When Ba3CaTe4 (P4/mmm) is calculated with PET-OMat-S (machine-learned potential), the E_f is -1.7 eV atom⁻¹.

When Ag1 Pd2 Zn1 (No. 123) (optimized from a Cmmm geometry) is calculated with rMS-RPBEl, the E_f is -0.3 eV atom⁻¹.

We ran GGA-PBEsol on Fe2 Ni5 Pd1 (No. 55) ((001) in-plane biaxial strain of +1%) and found that its maximum distance from Fe to its first-shell neighbors is 2.644 angstrom and its strain along the (001) plane normal is -1.210 %.

We ran HSE06@PBE on Ge2SSe (Pmn21) (+1.6% biaxial strain in the (010) plane, other dimensions held) and found that its calculated smallest direct gap is 1.817 eV. In the lab, unstrained Ge2SSe (alloy, Pnma) shows a smallest direct gap of 1.38 eV (polarised absorption and photoreflectance).

When Co2 Cu1 Nb1 Ti1 (No. 40) is calculated with r²SCAN, the atomic volume is 13 A^3/atom.

When ordered In0.5Ga0.5B2As3 (No. 8) is calculated with HSE, the smallest first-neighbour distance of arsenic is 2.077 angstrom and the maximum distance from As to its first-shell neighbors is 2.156 angstrom.

When As1 C1 F5 N2 O1 S2 (No. 14) is calculated with N12 (remark: doubtful), the conduction-band effective mass is 7.66 mₑ.

When NiAs-type NbS (P63/mmc) (at 2.5 GPa) is calculated with r²SCAN, the density of states N(E) averaged over approximately EF ± 0.2 eV is 0.649 states/eV per atom and the average vF is 5.399 10⁵ m/s.

We ran r²SCAN on Mo5 Nb1 Ti1 (No. 42) and found that its maximum distance from Ti to its first-shell neighbors is 3.296 angstrom.

When ordered BeSnP1.5Sb0.5 (No. 5) is calculated with r²SCAN, the transverse wave speed cT in a polycrystalline solid is 3.289 km/s and the Debye temperature from elastic constants is 388.3 K.

When lutetium tantalate (No. 36) is calculated with SevenNet-l3i5 (machine-learned potential), the G_Hill is 53.39 GPa, the E_Hill is 138.6 GPa, the ν_VRH is 0.298, the longitudinal sound velocity vl (polycrystalline) is 4.624 km/s, the transverse wave speed cT in a polycrystalline solid is 2.481 km/s and the Debye temperature from elastic constants is 347.3 K.

We ran PET-OMat-S (machine-learned potential) on Ag4 Ir1 Ni3 (No. 160) (remark: without LO-TO splitting) and found that its highest phonon wavenumber at q = 0 (without LO–TO splitting) is 257 cm-1.

When Nb1 Ru3 Ta2 (No. 123) (P = 5 GPa) is calculated with DFT-LDA, the calculated Eg is 0.0 eV.

We ran WC on ordered Ga0.5In1.5NSb (No. 6) (uniaxial [001] strain of +2.4%, laterally clamped) (remark: doubtful: the average over energy may be far from the value at the Fermi level itself, and can even change the other way) and found that its density of states N(E) averaged over approximately EF ± 0.2 eV is 0.332 states/eV per atom.

When Cd2 S1 Se2 Sn1 (No. 164) is calculated with r²SCAN, the crystal density is 6.279 g/cm^3, the average nearest-neighbor distance is 2.836 angstrom, the a-axis length is 4.053 angstrom, the lattice constant c is 9.917 angstrom and the mean bond length between the Cd site and its 6 nearest neighbours is 2.816 angstrom.

We ran OFR2 on Ba2 Pd2 Pt2 Sb3 (No. 119) and found that its atomic volume is 25 A^3/atom.

When Mn3 Pb1 (No. 194) (P = 2 GPa) is calculated with HSE, the magnetic moment per atom is 3.2 μB per atom.

We ran r²SCAN on Cd1 Cl6 Cs1 In1 (No. 149) (lattice fixed to that of CsGaCdCl6) and found that its calculated smallest direct gap is 4.417 eV.

We ran r2SCAN50 on Al2SSeTe (P1) (P1 order with 62% unlike pairs) and found that its calculated Eg is 4.8 eV.

We ran PET-OMat-S (machine-learned potential) on Co1 Cu3 Pt2 (No. 47) ((001) in-plane biaxial strain of +1.5%) and found that its total energy per atom referenced to zero strain is 5.448 meV per atom and its avg. in-plane stress (+ = tension) is 4.384 GPa.

When AuMnS2 (C2/c) (on the lattice of AuCoS2) is calculated with GGA-PBEsol, the density of states N(E) averaged over approximately EF ± 0.2 eV is 0.389 states/eV per atom, the spin polarization near the Fermi level is -80.22 % and the maximum local spin moment is 1.982 Bohr magnetons.

We ran SCAN on B2 K1 O6 Sb1 (No. 148) (remark: doubtful) and found that its hole effective mass mh* harmonically averaged over directions is 3.102 mₑ.

We ran GGA-PBEsol on alpha-silver antimony sulfide (No. 15) (+2.4% (100) biaxial strain, out-of-plane dimension fixed) and found that its conduction-band effective mass is 0.66 mₑ.

We ran HSE on ordered CdAlSi0.5Ge0.5O4F (No. 5) (-0.8% [010] uniaxial strain) and found that its atomic volume is 11 A^3/atom.

When zirconium triselenide (No. 63) ((010) in-plane biaxial strain of -1%) is calculated with r2SCAN+D3(BJ), the total energy per atom referenced to zero strain is 2.089 meV per atom and the avg. in-plane stress (+ = tension) is -1.348 GPa.

When ordered CuCdS0.5Se1.5 (No. 65) (lattice fixed to that of Cu2Ge2SSe3) is calculated with r²SCAN, the calculated Eg is 0.0 eV.

We ran GGA-PBEsol on ordered Ba0.5Ca0.5Se0.5Te0.5 (No. 160) and found that its atomic volume is 33 A^3/atom.

When Sr4CuAuSb2 (P4/mmm) is calculated with HSE, the calculated smallest direct gap is 0.505 eV and the hole effective mass mh* harmonically averaged over directions is 0.093 mₑ.

When Au1 In3 N4 Sr4 (No. 107) ((001) in-plane biaxial strain of +1.5%) is calculated with r²SCAN, the atomic volume is 21 A^3/atom.

When In6 Ir1 Se1 Te1 (No. 190) (lattice fixed to that of Sc6IrTeSe) is calculated with r²SCAN, the average nearest-neighbor distance is 2.804 angstrom and the average distance from the In site to the atoms in its nearest-neighbour shell is 3.128 angstrom.

When Al3 Ga1 In3 P7 (No. 160) ((0001) in-plane biaxial strain of +2%) is calculated with HSE, the atomic volume is 23 A^3/atom.

We ran r2SCAN+rVV10 on As2 Se5 Sn2 (No. 156) and found that its atomic volume is 25 A^3/atom.